{"compound": "hexagonal LaTm", "space_group": "P-6m2", "system": "+1.12% shear deformation between [1-100] and [11-20]", "method": "DFT-PBE", "density of states N(E) averaged over approximately E_F ± 0.2 eV [states/eV per atom]": 4.578, "mean carrier speed at the Fermi energy [10⁵ m/s]": 0.886, "spin polarization P close to the Fermi level [%]": -70.06, "maximum atom-resolved spin moment [μ_B]": 1.255, "strain energy [meV atom⁻¹]": 0.207, "τ_shear [GPa]": 0.129}
{"compound": "trigonal WSiC2", "space_group": "P3m1", "system": "biaxially strained by +1.2% in the (10-10) plane", "method": "DFT-PBE", "density of states N(E) averaged over approximately E_F ± 0.2 eV [states/eV per atom]": 0.351, "strain energy [meV atom⁻¹]": 4.922, "mean in-plane stress σ_∥ (positive = tensile) [GPa]": 5.696}
{"compound": "trigonal NbSSe", "space_group": "P-3m1", "method": "DFT-PBE", "density of states N(E) averaged over approximately E_F ± 0.2 eV [states/eV per atom]": 0.888}
{"compound": "trigonal Mn2SSe", "space_group": "P3m1", "method": "DFT-PBEsol", "remark": "not the ground state; doubtful", "density of states N(E) averaged over approximately E_F ± 0.2 eV [states/eV per atom]": 0.411, "spin polarization P close to the Fermi level [%]": -39.13}
{"compound": "trigonal TiZrN2", "space_group": "P-3m1", "system": "in the unit cell of ZrMoN2", "method": "DFT-PBE", "density of states N(E) averaged over approximately E_F ± 0.2 eV [states/eV per atom]": 0.543}
{"compound": "TaWS3Te", "space_group": "P3m1", "method": "r2SCAN+rVV10", "density of states N(E) averaged over approximately E_F ± 0.2 eV [states/eV per atom]": 0.414}
{"compound": "α-ZrSi", "space_group": "Pnma", "method": "LAK", "density of states N(E) averaged over approximately E_F ± 0.2 eV [states/eV per atom]": 0.229}
{"compound": "cubic CaLi2", "space_group": "Fd-3m", "method": "WC", "density of states N(E) averaged over approximately E_F ± 0.2 eV [states/eV per atom]": 0.826}
{"compound": "tetragonal Ni2LaP2", "space_group": "I4/mmm", "method": "r2SCAN+rVV10", "density of states N(E) averaged over approximately E_F ± 0.2 eV [states/eV per atom]": 0.367}
{"compound": "tetragonal CuCoTi2", "space_group": "P4/mmm", "method": "DFT-PBE", "density of states N(E) averaged over approximately E_F ± 0.2 eV [states/eV per atom]": 1.142, "mean carrier speed at the Fermi energy [10⁵ m/s]": 2.740}
{"compound": "TiNbN2", "space_group": "P4/mmm", "system": "-0.5% uniaxial strain along [001]", "method": "rev-vdW-DF2", "density of states N(E) averaged over approximately E_F ± 0.2 eV [states/eV per atom]": 0.447, "mean carrier speed at the Fermi energy [10⁵ m/s]": 8.124, "strain energy [meV atom⁻¹]": 0.526, "σ (uniaxial, tension positive) [GPa]": -3.251}
{"compound": "tetragonal tin(II) oxide", "system": "biaxially strained by -2.4% in the (001) plane", "method": "PBE+D3(BJ)", "density of states N(E) averaged over approximately E_F ± 0.2 eV [states/eV per atom]": 0.067, "strain energy [meV atom⁻¹]": 11.42, "mean in-plane stress σ_∥ (positive = tensile) [GPa]": -4.304}
{"compound": "NiSi", "space_group": "P63/mmc", "method": "DFT-PBEsol", "density of states N(E) averaged over approximately E_F ± 0.2 eV [states/eV per atom]": 0.422, "mean carrier speed at the Fermi energy [10⁵ m/s]": 7.226, "G_VRH [GPa]": 48.30, "isotropic Young's modulus in the Voigt–Reuss–Hill (VRH) scheme [GPa]": 133.1, "relative energy E_rel (reference: Pmmn structure) [meV atom⁻¹]": 63.32, "isotropic Poisson ratio (VRH)": 0.378, "experiment": "NiSi (Pnma): Young's modulus 132 GPa (average for polycrystalline thin film)"}
{"compound": "tetragonal Ni6CoPd", "space_group": "P4/mmm", "method": "WC", "density of states N(E) averaged over approximately E_F ± 0.2 eV [states/eV per atom]": 1.355, "spin polarization P close to the Fermi level [%]": -73.87, "maximum atom-resolved spin moment [μ_B]": 1.803}
{"compound": "cubic FeBaO3", "system": "biaxially strained by -1% in the (001) plane", "method": "DFT-PBE", "density of states N(E) averaged over approximately E_F ± 0.2 eV [states/eV per atom]": 0.228, "spin polarization P close to the Fermi level [%]": -24.23, "maximum atom-resolved spin moment [μ_B]": 2.830, "strain energy [meV atom⁻¹]": 2.103, "mean in-plane stress σ_∥ (positive = tensile) [GPa]": -2.705}
{"compound": "hexagonal ZrBaTe3", "space_group": "P63/mmc", "method": "DFT-PBE", "density of states N(E) averaged over approximately E_F ± 0.2 eV [states/eV per atom]": 0.392}
{"compound": "NbRu2Al", "space_group": "P4/mmm", "system": "+4.5% shear strain between [110] and [001]", "method": "LDA (VWN)", "density of states N(E) averaged over approximately E_F ± 0.2 eV [states/eV per atom]": 0.319, "mean carrier speed at the Fermi energy [10⁵ m/s]": 4.383}
{"compound": "cubic PdCo", "space_group": "Pm-3m", "method": "DFT-PBEsol", "density of states N(E) averaged over approximately E_F ± 0.2 eV [states/eV per atom]": 1.608, "mean carrier speed at the Fermi energy [10⁵ m/s]": 2.380, "spin polarization P close to the Fermi level [%]": -86.96, "maximum atom-resolved spin moment [μ_B]": 1.943, "experiment": "Co0.5Pd0.5 (alloy, Fm-3m): ordered moment 1.97 μB (for Co, magnetic diffuse neutron scattering)"}
{"compound": "tetragonal Bi2Th", "space_group": "P4/nmm", "method": "r2SCAN+SOC", "remark": "doubtful", "density of states N(E) averaged over approximately E_F ± 0.2 eV [states/eV per atom]": 0.407}
{"compound": "hexagonal Pd2Ge", "space_group": "P63/mmc", "method": "TPSS", "density of states N(E) averaged over approximately E_F ± 0.2 eV [states/eV per atom]": 0.517}
{"compound": "tetragonal NbZrSr2O6", "space_group": "P4/mmm", "method": "SCAN", "density of states N(E) averaged over approximately E_F ± 0.2 eV [states/eV per atom]": 0.221}
{"compound": "trigonal Pb4NiCr3", "space_group": "P-3m1", "method": "DFT (LDA)", "remark": "doubtful", "density of states N(E) averaged over approximately E_F ± 0.2 eV [states/eV per atom]": 0.676, "spin polarization P close to the Fermi level [%]": -10.19, "maximum atom-resolved spin moment [μ_B]": 3.896}
{"compound": "PtZn", "space_group": "P63/mmc", "method": "revTPSS", "remark": "doubtful", "density of states N(E) averaged over approximately E_F ± 0.2 eV [states/eV per atom]": 0.278}
{"compound": "monoclinic Bi2Sb2SeTe5", "space_group": "Cm", "method": "DFT (r2SCAN)", "remark": "doubtful", "density of states N(E) averaged over approximately E_F ± 0.2 eV [states/eV per atom]": 0.034}
{"compound": "hcp copper", "system": "biaxially strained by +1% in the (11-20) plane", "method": "DFT-PBEsol", "density of states N(E) averaged over approximately E_F ± 0.2 eV [states/eV per atom]": 0.326, "mean carrier speed at the Fermi energy [10⁵ m/s]": 9.629, "strain energy [meV atom⁻¹]": 0.712}
{"compound": "Ge2SiC", "space_group": "P-4m2", "system": "+2% biaxial strain in the (100) plane, other dimensions held", "method": "DFT (r2SCAN)", "density of states N(E) averaged over approximately E_F ± 0.2 eV [states/eV per atom]": 0.052, "strain energy [meV atom⁻¹]": 11.01, "mean in-plane stress σ_∥ (positive = tensile) [GPa]": 5.251}
{"compound": "trigonal Hf2S2SeTe", "space_group": "P3m1", "method": "DFT (LDA)", "density of states N(E) averaged over approximately E_F ± 0.2 eV [states/eV per atom]": 0.461}
{"compound": "cubic elemental sulfur", "space_group": "Pm-3m", "method": "DFT-PBE", "density of states N(E) averaged over approximately E_F ± 0.2 eV [states/eV per atom]": 0.466, "mean carrier speed at the Fermi energy [10⁵ m/s]": 14.67}
{"compound": "monoclinic Sn2Ni3Ag2", "space_group": "Cm", "system": "biaxially strained by -3% in the (010) plane", "method": "DFT-PBE", "density of states N(E) averaged over approximately E_F ± 0.2 eV [states/eV per atom]": 0.589}
{"compound": "orthorhombic Nb2TaN3", "space_group": "Immm", "system": "under 4 GPa pressure", "method": "r2SCAN+rVV10", "density of states N(E) averaged over approximately E_F ± 0.2 eV [states/eV per atom]": 0.435}
{"compound": "NaCl-type columbium carbide", "system": "in the unit cell of NbN", "method": "rSCAN", "density of states N(E) averaged over approximately E_F ± 0.2 eV [states/eV per atom]": 0.325}
{"compound": "orthorhombic MoWSiN", "space_group": "Pmm2", "system": "+3% strain along [010], no Poisson relaxation", "method": "DFT-PBEsol", "density of states N(E) averaged over approximately E_F ± 0.2 eV [states/eV per atom]": 0.402, "mean carrier speed at the Fermi energy [10⁵ m/s]": 3.824, "strain energy [meV atom⁻¹]": 12.00, "σ (uniaxial, tension positive) [GPa]": 10.37}